compound	space group	system	method	computed band gap [eV]	lab value
Ta3W2Ru	P4/mmm	(110) surface, 9.0 Å film	hybrid DFT (HSE06)	0.00	-
Ir8Cu	I4/mmm	(100)-oriented surface, slab thickness = 16.2 Å	HISS	0.00	-
MnSbTe	P3m1	2D form, 3 monolayers	rVV10	0.00	-
WCo5Al4	P4/mmm	(110) surface, 5.9 Å film	hybrid DFT (HSE06)	0.00	-
HfTa3Pt4Si4	Pm	-	r²SCAN+SOC	0.00	-
TaW2Mo4	Cm	-	hybrid DFT (HSE06)	0.00	-
InTaO3	C2/m	(010)-oriented surface, slab thickness = 8.3 Å	hybrid DFT (HSE06)	2.22	-
BeCd2ZnS4	R3m	(11-20) surface, 7.7 Å film	DFT (PBEsol)	2.13	-
Cd2HgMgTe4	P1	-	hybrid DFT (HSE06)	1.33	-
UO2Cl	-	2D form	DFT (r2SCAN)	0.39	-
Rb2InGaAs2O	Cm	-	hybrid DFT (HSE06)	1.68	-
CsThS2F	P21/m	-	HSE12	4.25	-
NaLi2LaP2	P-3m1	(11-20)-oriented surface, slab thickness = 6.4 Å	hybrid DFT (HSE06)	1.40	-
calcium silicon nitride	I-42d	(110)-oriented surface, slab thickness = 9.2 Å	HSEsol	3.85	bulk CaSiN2 (orthorhombic, Pbca): optical gap 4.16 eV (powder, diffuse reflection spectrum)
post-perovskite magnesium metagermanate	Cmcm	(110)-oriented surface, slab thickness = 5.4 Å	hybrid DFT (HSE06)	3.94	bulk MgGeO3 (Pbca): optical gap 5.68 eV (polycrystal, 295 K, diffuse reflectance)
SrBaCdPbTe4	P-1	-	HSEsol	0.78	-